compound & space group & system & functional & remark & result & lab value \\
\hline
tetradymite-type Sb$_2$SeTe$_2$ & - & atomically thin sheet, 3-layer & DFT (LDA) & - & calculated direct gap E$_g$,dir 0.243 eV & bulk Sb2SeTe2 (R-3m): band gap 0.34 eV (296 K, optical transmission) \\
Ga$_2$Al$_2$As$_3$Sb & Pmm2, No. 25 & tellurium at the antimony position, 1/4 substitution & DFT-PBEsol & - & substitution energy 0.25 eV & - \\
ZrTiN$_2$ & P4/mmm, No. 123 & (1 1 0)-oriented surface, 8.8 Å thin film & DFT-PBEsol & - & mean nearest-neighbour distance 2.112 Å; slab thickness between the outermost nuclei 6.763 Å; shortest interatomic distance 2.000 Å & - \\
Cd$_2$Zn$_2$S$_3$Se & P3m1, No. 156 & phosphorus at the sulfur position (next to 3 Cd and 1 Zn), 8.33% P-doped & AM05 & doubtful: the moment doesn't fit the electron count, so bands are partly filled on this k-mesh & calculated maximum gap around the Fermi energy 1.065 eV; calculated E$_{gap}$ (HOMO-LUMO) 0.000 eV & - \\
Pb4SnSeTe2S2 & Imm2 & - & PET-MAD-S 1.6 (machine-learned potential) & - & formation energy from the elements -0.53 eV/atom & - \\
Cu$_2$O (dicopper oxide) & Pn-3m, No. 224 & - & WC & - & calculated maximum gap around the Fermi energy 0.577 eV; calculated E$_{gap}$ (HOMO-LUMO) 0.577 eV & band gap 2.0 eV (bulk) \\
K$_2$TiF$_6$ (potassium hexafluorotitanate(IV)) & P-3m1, No. 164 & (10-10)-oriented surface, 9.9 Å thin film & DFT-r2SCAN & - & mean nearest-neighbour distance 2.058 Å; slab thickness between the outermost nuclei 8.045 Å; shortest interatomic distance 1.850 Å & - \\
HfTiTa$_2$O$_8$ & I4/mmm, No. 139 & - & DFT-PBEsol & - & maximum local spin moment 0.884 μ_B & - \\
CsKCd$_2$Cl$_6$ & Fm-3m, No. 225 & - & DFT (LDA) & doubtful: it includes the strain energy of another functional's geometry & formation energy from the elements -1.61 eV/atom & - \\
Pd$_4$AuAgSn$_4$ & Pm, No. 6 & antimony at the tin position (site 3 of 4), 12.5% Sb-doped & DFT (LDA) & - & density of states within about 0.4 eV of the Fermi energy 0.310 states/eV per atom & - \\
InSbTe$_3$ & R3m, No. 160 & - & rev-vdW-DF2 & doubtful: it includes the strain energy of another functional's geometry & formation energy from the elements -0.18 eV/atom & - \\
PtPdGeSi & P21/m & (010) surface, 5.4 Å film & RPBE & - & workfunction 4.43 eV & - \\
GeSb$_2$Te$_4$ (GST-124) & R-3m, No. 166 & lithium at the germanium position, 1/4 substitution & DFT-r2SCAN & - & substitution energy -1.42 eV & - \\
Ni2AuSn & Fm-3m & (110) surface, 4.4 Å film & DFT-PBE & - & specific surface energy 0.98 J/m² & - \\
InGaPAs & P3m1, No. 156 & - & GFN1-xTB (tight binding) & - & VRH shear modulus G 27.08 GPa; VRH Young's modulus 71.27 GPa; c$_{11}$ 99.63 GPa; c$_{12}$ 46.44 GPa; c$_{13}$ 39.16 GPa; c$_{33}$ 134.2 GPa & - \\
Ge$_2$SiC & R3m, No. 160 & (11-20)-oriented surface, 8.8 Å thin film & rSCAN & - & workfunction 4.75 eV & - \\
L12 NbCo3 & Pm-3m & neutral Co-on-Nb antisite, 32-atom cell, Co-rich & DFT-PBEsol & - & formation enthalpy 1.11 eV & - \\
HfZrO4 & Pmmn & (100) surface, 3.6 Å film & DFT-PBE & - & conduction band minimum below the vacuum level 2.48 eV & - \\
rutile hafnium dioxide & P4$_2$/mnm, No. 136 & nitrogen at the oxygen position, 12.5% N-doped & DFT-PBE & - & net spin magnetic moment per cell 1 μ_B; maximum local spin moment 0.511 μ_B & - \\
SnGeSeTe & R3m, No. 160 & - & DFT (LDA) & - & VRH shear modulus G 30.73 GPa; VRH Young's modulus 75.32 GPa; c$_{11}$ 102.6 GPa; c$_{12}$ 23.33 GPa; c$_{13}$ 29.63 GPa & - \\
Mg$_4$S$_3$Te & Pm, No. 6 & bismuth at the tellurium position (site 2 of 2), 1/4 substitution & DFT-r2SCAN & - & substitution energy 2.66 eV & - \\
Li$_3$Bi (trilithium bismuthide) & P6$_3$/mmc, No. 194 & (0001)-oriented surface, 8.5 Å thin film & DFT-HSE06 & - & calculated direct gap E$_g$,dir 1.418 eV & - \\
YTaO$_4$ (yttrium orthotantalate) & C2/m, No. 12 & - & MACE-MPA-0 (machine-learned potential) & - & VRH shear modulus G 40.13 GPa; VRH Young's modulus 110.1 GPa; VRH Poisson's ratio 0.372 & YTaO4 (P2/c): Young's modulus 182 GPa (film, nanoindentation) \\
AgHF$_2$ (silver hydrogen difluoride) & R-3m, No. 166 & lead at the silver position, 1/8 substitution & DFT (LDA) & - & calculated maximum gap around the Fermi energy 1.569 eV; calculated E$_{gap}$ (HOMO-LUMO) 0.000 eV & - \\
MnPt3 & - & (111) film, about 9 Å thick, with Nb for the outermost Mn & DFT-PBEsol & - & mean nearest-neighbour distance 2.679 Å; separation of the outermost nuclei along the surface normal 6.822 Å; substituent–host NN distance in the slab 2.678 Å & - \\
zinc-blende carborundum & - & neutral silicon vacancy defect, 54-atom simulation cell, C-rich chemical potentials & PBE+D3(BJ) & doubtful: it includes the strain energy of another functional's geometry & formation enthalpy 6.98 eV & - \\
InGa$_2$Al$_2$AsP$_4$ & Cm, No. 8 & - & PBE+D3 & doubtful: it includes the strain energy of another functional's geometry & formation energy from the elements -0.45 eV/atom & - \\
double perovskite barium yttrium tantalate & Fm-3m, No. 225 & (1 1 0)-oriented surface, 12.0 Å thin film & DFT-PBE & - & conduction band minimum below the vacuum level 2.84 eV & - \\
HfTaSe$_2$Te$_2$ & Pm, No. 6 & atomically thin sheet, thickness 1 layer & PBE+D3(BJ) & doubtful & workfunction 4.66 eV & - \\
RbAuO & I4/mmm, No. 139 & (1 1 0)-oriented surface, 20.9 Å thin film & DFT-PBEsol & - & specific surface energy 0.20 J/m² & - \\
In$_3$GaAs$_4$ & R3m, No. 160 & mercury at the gallium position, 1/4 substitution & PET-OMat-S (machine-learned potential) & - & substitution energy 1.03 eV & - \\
Ga$_3$PAsSb & Imm2, No. 44 & (0 1 0)-oriented surface, 8.1 Å thin film & WC & - & VBM depth below vacuum 4.60 eV & - \\